## ScAl2 [Fd-3m, cubic], keeping the ScCo2 lattice
WC results
calculated bandgap: 0.0 eV
observed: unstrained ScAl2 (C15 (Cu2Mg type), Fd-3m): band gap = 0 eV (a metal, no gap)

## PbCdS2 [Cm], -0.75% uniaxial strain along [001]
PBE results
calculated bandgap: 1.0 eV

## BaMgS2 [R-3m, rhombohedral], keeping the SrMgS2 lattice
HSE06@PBE results
calculated bandgap: 2.6 eV

## La2SbF2Cl [P4mm, tetragonal], keeping the La2AsF2Cl lattice
r2SCAN results
calculated bandgap: 0.3 eV

## ordered In0.5Ga0.5Sb [Ima2, orthorhombic]
LDA results
calculated bandgap: 0.0 eV
observed: In0.5Ga0.5Sb (alloy, F-43m): band gap = 0.34 eV

## 4H-silicon carbide
GW (G0W0@PBEsol) results
calculated bandgap: 3.1 eV
observed: band gap = 3.3 eV (4H, indirect)

## trigonal magnesium arsenide, (10-10)-plane biaxial strain: +2%, cell clamped out of plane
revTPSS results
calculated bandgap: 1.0 eV
observed: unstrained Mg3As2 (cubic, Ia-3): band gap = 2.6 eV

## ordered Ge2.5Si0.5N4 [R-3m, rhombohedral]
LDA results
calculated bandgap: 2.0 eV

## AlB2As3 [P-6m2, hexagonal]
PBE+D3(BJ) results
calculated bandgap: 0.0 eV

## ordered Cs0.5Li0.5Te0.25Se0.75 [P3m1, trigonal], under 0.5 GPa pressure
PBE+D3(BJ) results
calculated bandgap: 0.8 eV

## sodium chromite [C2/m, monoclinic], under 4 GPa pressure
RPBE results
calculated bandgap: 1.8 eV

## gallium(II) sulfide [P6_3mc, hexagonal]
HSE06@PBE results
calculated bandgap: 2.2 eV
observed: GaS (β): band gap = 2.5 eV (indirect)

## ordered Bi2S0.5Se0.5Te2 [C2/m, monoclinic]
PBEsol+D3(BJ) results
calculated bandgap: 0.0 eV

## GeSi2N4 [Pm, monoclinic], +1.5% axial strain in the [100] direction
HSE06@PBE results
calculated bandgap: 5.2 eV

## CsCl-type cesium bromide, keeping the CsAu lattice
GW (G0W0@PBE) results
calculated bandgap: 6.6 eV
observed: unstrained CsBr (Pm-3m): band gap = 7.3 eV

## ScAl2B5P8 [Cm]
PBE0 results
calculated bandgap: 1.8 eV